DFT results

Q: What does PET-OMat-S (machine-learned potential) give for orthorhombic Ni1 Ti2 W1 [#65]?
A: The mean atomic volume is 14.9 Å3/atom.

Task: estimate the WC result for triclinic Ga5 Nb1 Se9 [#1] (far configuration) (remark: doubtful: it includes the strain energy of another functional's geometry).
Answer: pair binding energy (negative = bound) -0.036 eV

Task: estimate the hybrid DFT (HSE06) result for omega-phase titanium(10$\bar{1}$1) (11.4-Å-thick slab).
Answer: density of states N(E) averaged over approximately E$_F$ ± 0.2 eV 0.745 states/eV per atom

Q: What does DFT (PBEsol) give for the Al$_{\mathrm{Ni}}$ defect in orthorhombic nickel monosilicide (NiSi) [#59] (substituted fraction x = 1/16)?
A: The density of states N(E) averaged over approximately E$_F$ ± 0.4 eV is 0.350 states/eV per atom.

Task: estimate the DFT (r2SCAN) result for rhombohedral C1 Si4(11$\bar{2}$0) [#166] (5.2-Å-thick slab).
Answer: surface energy 1.11 J/m²

Q: What does SCAN give for the Au$_{\mathrm{Fe}}$ defect in cubic Al3 Fe2 Si1 [#227] (substituted fraction x = 1/8) (remark: doubtful: the cells may be in different spin or electronic states, so their differences needn't come from the stated change)?
A: The density of states N(E) averaged over approximately E$_F$ ± 0.4 eV is 0.455 states/eV per atom and the net spin magnetization integrated over the cell is 3.29 μB.

Q: What does PET-OMat-S (machine-learned potential) give for tetragonal Al2 Rh2 Sr1(100) [#129] (6.5-Å-thick slab)?
A: The surface energy is 1.17 J/m².

Task: estimate the PET-OMat-S (machine-learned potential) result for the V$_{\mathrm{As}}$[0] defect (3-fold site) in monoclinic As2 Cs1 In1 Mg1 [#12] (30-atom host supercell, chemical potentials taken from the elemental phases).
Answer: defect formation energy 1.59 eV

Q: What does DFT (LDA) give for a neutral Mn-on-Bi antisite in CaMn2Bi2 [P-3m1] (30-atom cell, from the pure elements) (remark: doubtful: it includes the strain energy of another functional's geometry)?
A: The defect formation energy is 4.20 eV.

Task: estimate the r2SCAN+rVV10 result for tetragonal Hf1 Mn3 Ta2 [#123].
Answer: total magnetic moment per atom 0.07 μ_B/atom

Task: estimate the DFT (r2SCAN) result for orthorhombic As2 Ni1 Rb2(100) [#63] (10.2-Å-thick slab) (remark: doubtful: it includes the strain energy of another functional's geometry).
Answer: surface energy 0.36 J/m²

Task: estimate the r2SCAN+SOC result for the V$_{\mathrm{In}}$[0] defect (site 6 of 6) in orthorhombic Ga2 In9 Sn1 [#47] (24-atom host supercell, chemical potentials taken from the elemental phases) (remark: doubtful: it includes the strain energy of another functional's geometry).
Answer: defect formation energy 0.02 eV

Q: What does DFT (PBEsol) give for the v$_{\mathrm{Mg}}$[0] defect in orthorhombic Mg2 O3 V1 [#71] (48-atom host supercell, chemical potentials taken from the elemental phases)?
A: The defect formation energy is 1.20 eV.

Task: estimate the hybrid DFT (HSE06) result for tetragonal Al2 As1 Bi1(110) [#122] (8.5-Å-thick slab).
Answer: surface energy 0.58 J/m²

Q: What does DFT (LDA) give for orthorhombic Cu2 Ti1 [#63] (remark: doubtful: it includes the strain energy of another functional's geometry)?
A: The heat of formation is -0.12 eV per atom.

Q: What does hybrid DFT (HSE06) give for orthorhombic Rh1 Sb1(001) [#62] (12.6-Å-thick slab) (remark: doubtful: it includes the strain energy of another functional's geometry)?
A: The surface energy is 1.09 J/m².

Q: What does MS-PBEl give for the Cr$_{\mathrm{i}}$[0] defect in tetragonal Cr1 P1 Pd5 [#123] (supercell size: 28 atoms)?
A: The density of states N(E) averaged over approximately E$_F$ ± 0.4 eV is 0.563 states/eV per atom, the spin polarization near the Fermi level is 66.13 %, the net spin magnetization integrated over the cell is 18.46 μB and the maximum spin magnetic moment on a single atom is 3.487 μB.

Q: What does r2SCAN+D3(BJ) give for a 2D sheet of rhombohedral Bi1 Ga1 Sn1 Te1 [#160] (2-layer stack) (remark: doubtful)?
A: The conduction band minimum below the vacuum level is 3.84 eV.

Task: estimate the MS2 result for monoclinic strontium metavanadate (SrV$_2$O$_6$) [#12].
Answer: mean atomic volume 13.0 Å3/atom
Measurements on SrV2O6 (Pnma) find a volume of 12.49 Å³/atom (diffraction).

Q: What does TM give for the Ru$_{\mathrm{Rh}}$ defect in tetragonal Rh1 Ti2 [#139] (substituted fraction x = 1/9)?
A: The density of states N(E) averaged over approximately E$_F$ ± 0.4 eV is 0.656 states/eV per atom.

Task: estimate the DFT (PBEsol) result for orthorhombic ordered PtGe$_{0.5}$Si$_{0.5}$ [#26].
Answer: bulk modulus K 179 GPa

Q: What does hybrid DFT (HSE06) give for the (001) surface of Pt2Ni8Ga [C2/m] (10.9 Å film)?
A: The density of states N(E) averaged over approximately E$_F$ ± 0.2 eV is 0.292 states/eV per atom, the spin polarization near the Fermi level is -17.37 % and the maximum spin magnetic moment on a single atom is 0.964 μB.

Q: What does SCAN+rVV10 give for the K$_{\mathrm{Sr}}$ defect in cubic Ba1 Mg1 O6 Sr1 Ta1 [#216] (substituted fraction x = 1/4)?
A: The density of states N(E) averaged over approximately E$_F$ ± 0.4 eV is 0.741 states/eV per atom.

Task: estimate the DFT (r2SCAN) result for a vanadium dopant on a Ta site in monoclinic ordered Zr$_{0.5}$Ti$_{0.5}$TaSi$_4$ [#5] (substituted fraction x = 1/6).
Answer: density of states N(E) averaged over approximately E$_F$ ± 0.4 eV 0.399 states/eV per atom